Calculated properties

monoclinic Ti₂VMoC₄ (space group C2/m, no. 12) was studied in r2SCAN meta-GGA, where its volume equals 9.8 Å³ per atom.
Within r2SCAN meta-GGA, Ce3FeIn (space group Pm-3m) is found to have a lowest optical phonon at the zone centre (negative if imaginary) of 54.88 cm⁻¹.
Within SCC-DFTB+LJ (tight binding), triclinic C₄₀H₄₂ (space group P1̄, no. 2) (P = 1 GPa) (remark: doubtful) is found to have a mean electron mass of 8.94 electron masses.
cubic CoFeAs (space group F4̄3m, no. 216) was studied in PET-OMat-S (machine-learned potential) (remark: doubtful: the cell is unstable against strain in DFT), where its bulk modulus equals 143 GPa.
Within BEEF-vdW, Fe2Pt2PdNi2 (space group C2/m) (+1% uniaxial strain along [001], other dimensions held) is found to have a net moment of 1.16 μB per atom.
Within r2SCAN+rVV10, tetragonal YCr₂Ge₂ (space group I4/mmm, no. 139) (P = 7.5 GPa) is found to have a calculated band gap of 0.00 eV.
Within r2SCAN meta-GGA, orthorhombic InGaPAs (space group Pmm2, no. 25) (+1.6% isotropic strain within the (001) plane) is found to have a hole mass (harmonic mean over directions) of 0.129 m_e, an energy relative to the unstrained cell of 3.838 meV/atom and a mean in-plane stress, positive in tension of 1.606 GPa.
trigonal Ga₈TeSe₄S₃ (space group P3m1, no. 156) was studied in r2SCAN+D3(BJ), where its hole mass (harmonic mean over directions) equals 0.273 m_e.
Within r2SCAN+D3(BJ), SnS2 (space group P21/c) is found to have a mean electron mass of 0.32 electron masses.
Within GLLB-SC, delafossite copper(I) gallium oxide (space group R3̄m, no. 166) (applied [11̄00]–[0001] shear of +2.25%) (remark: doubtful: the k-points may have missed a band edge, or a crossing of bands) is found to have a calculated band gap of 2.08 eV. When unstrained CuGaO2 (R-3m) is measured, the band gap is 2.55 eV (powder, optical absorption).
monoclinic LuNbS₄ (space group C2/c, no. 15) was studied in SevenNet-0 (machine-learned potential), where its lowest optical phonon at the zone centre (negative if imaginary) equals 58.18 cm⁻¹.
Within DFT (PBEsol), CuWS4 (space group P2/c) is found to have a density of states within about 0.4 eV of the Fermi level of 0.505 states/eV per atom.